Calculated properties

According to rVV10, Ga4TeS3 in Cm, #8 has a bulk modulus B of 30 GPa.
At the PBEsol level, the Ni5Al(10-10) surface in P-62m, #189 (3.7 Å film) shows a vacuum work function of 4.61 eV.
According to HSE12, an antimony-for-zinc substitution (Sb_Zn) in Zn4SeTe3 in P-43m, #215 (1 in 16) has a total magnetic moment per cell of 1 μ_B and a maximum local spin moment of 0.419 μ_B.
According to WC, the Sn(0001) surface in P6_3/mmc, #194 (22.7 Å film, hydrogen-capped) has an average DOS within approximately ±0.2 eV of the Fermi level of 0.028 states/eV per atom.
According to PBEsol, Cs2PbGeSb2 in Cm, #8 has a ΔE_mix vs. P63mc CsGeSb and P63mc CsPbSb of 13.59 meV/atom and a harmonic average of the effective mass of holes over crystal directions of 0.213 mₑ.
At the HSE06 level, an indium-for-vanadium substitution (In_V) in tetragonal scheelite BiVO4 (1 in 4) shows a unit-cell edge length c of 11.76 Å, an average nearest-neighbor distance at the 4-coordinate dopant site of 2.122 Å and an atomic volume change ΔΩ/Ω0 of 2.732 %.
According to PBEsol, a neutral titanium-site vacancy (V_Ti) (10-fold site) in Ti3Ir2Si3 in Cmcm, #63 (48-atom cell) has an average DOS within approximately ±0.4 eV of the Fermi level of 0.669 states/eV per atom.
At the PBEsol level, the (110) surface of LaY3In2 in Pmc21 (14.0 Å film) shows a vacuum work function of 3.52 eV.
According to r²SCAN, Ag4Ga4TeSSe6 in P1, #1 has an E_f of -0.40 eV per atom.
At the HSE06 level, the Au2GaSb(1 1 0) surface in I-42d, #122 (8.0 Å film) shows an average DOS within approximately ±0.2 eV of the Fermi level of 0.379 states/eV per atom.
At the r²SCAN level, a vanadium-for-niobium substitution in NbW3Mo2C3 in P3m1, #156 (1 in 4) shows an average DOS within approximately ±0.4 eV of the Fermi level of 0.430 states/eV per atom.
At the HSE06 level, a cerium-for-titanium substitution (Ce_Ti) in Ruddlesden-Popper Sr2TiO4 in I4/mmm, #139 (1 in 5) shows a calculated maximum bandgap in the neighbourhood of the Fermi energy of 3.815 eV and a calculated ε(lowest unoccupied) − ε(highest occupied) of 3.815 eV. Measurements on undoped Sr2TiO4 (I4/mmm) find a band gap of 3.52 eV (powder, 295 K, diffuse reflectance).
At the WC level, the PtCuGa4(1 0 1) surface in P4/mmm, #123 (6.7 Å film) shows an average DOS within approximately ±0.2 eV of the Fermi level of 0.287 states/eV per atom.
According to r²SCAN, the (100) surface of BaGa2Ge2 in I4/mmm (4.5 Å film) has an average DOS within approximately ±0.2 eV of the Fermi level of 0.253 states/eV per atom.
According to r²SCAN, VAs4 in C2/c has a ρ_calc of 6.030 g/cm^3, a mean distance to the closest neighbouring atom of 2.435 Å, a lattice constant a of 5.657 Å, a b-axis lattice constant of 11.66 Å, a unit-cell edge length c of 6.243 Å and a lattice parameter β (conventional cell) of 110.3 °.
At the PBEsol level, Ru4GeSi3 in P4/mmm, #123 shows an average DOS within approximately ±0.4 eV of the Fermi level of 0.160 states/eV per atom.
At the MACE-MPA-0 (machine-learned potential) level, a neutral scandium-site vacancy (V_Sc) (next to 4 Pt and 4 Ru) in Sc3Ru2Pt in P-3m1, #164 (36-atom cell, from the pure elements) shows a formation enthalpy of 3.96 eV.
According to HSE06, MgHg3S2Te2 in Cm, #8 (remark: doubtful: the k-mesh, or the interpolation on it, may be too coarse) has a calculated E_gap of 0.17 eV.
According to r2SCAN+rVV10, the Pd6Ge2As(10-10) surface in P-62m, #189 (17.8 Å film) has a surface formation energy of 1.68 J/m².
According to SevenNet-l3i5 (machine-learned potential), Ir substituting for Ga in Ti2GaC MAX phase in P63/mmc (1 in 8) has a ΔE_sub of 0.36 eV.
According to r²SCAN, HfZrNi2GaSb in Fdd2, #43 has an E_f of -0.77 eV per atom.
According to HISS, the Na5InO4(0 1 0) surface in Pmmn, #59 (15.2 Å film) has a calculated minimum direct band gap of 3.393 eV.
According to r²SCAN, Ta4Nb2MoWCo4 in Amm2, #38 has an average distance between W and its 15 nearest neighbours of 2.948 Å.
According to PBE0, stannite Cu2ZnGeS4 has a calculated maximum bandgap in the neighbourhood of the Fermi energy of 2.344 eV and a calculated ε(lowest unoccupied) − ε(highest occupied) of 2.344 eV. Experiment gives Cu2ZnGeS4 (I-42m) a band gap of 2.25 eV (stannite, 300 K, direct).
At the r²SCAN level, a neutral Si vacancy (site 2 of 2) in GeSiO4 in Pmmm (48-atom cell) shows a total magnetic moment per cell of 3.926 μ_B and a maximum local spin moment of 0.439 μ_B.
According to r²SCAN, PtAgCuAl3 in Pmm2, #25 has an average DOS within approximately ±0.4 eV of the Fermi level of 0.382 states/eV per atom.
At the r²SCAN level, the Sc3RuCo2Sn3(10-10) surface in P-62m, #189 (19.2 Å film) shows an average DOS within approximately ±0.2 eV of the Fermi level of 0.638 states/eV per atom, a spin polarisation in the vicinity of the Fermi level of -25.36 % and a maximum local spin moment of 1.103 μ_B.
At the PET-OMat-S (machine-learned potential) level, an indium-for-magnesium substitution (In_Mg) in Li2Mg2BiAs in P-4m2, #115 (1 in 8) shows a ΔE_sub of 1.13 eV.
At the LDA level, the CdHg3Se2Te2(11-20) surface in R3m, #160 (8.9 Å film) shows an E_vac − E_CBM of 4.51 eV.
According to r2SCAN+SOC, TiTa2NbC4 in P4mm, #99 has an average DOS within approximately ±0.4 eV of the Fermi level of 0.307 states/eV per atom.
At the r²SCAN level, the TaCoAl2(1 1 0) surface in P4/mmm, #123 (10.0 Å film) shows a surface formation energy of 2.19 J/m².
According to r²SCAN, the Ba3Al4(1 0 0) surface in Immm, #71 (11.4 Å film) has a vacuum work function of 2.69 eV.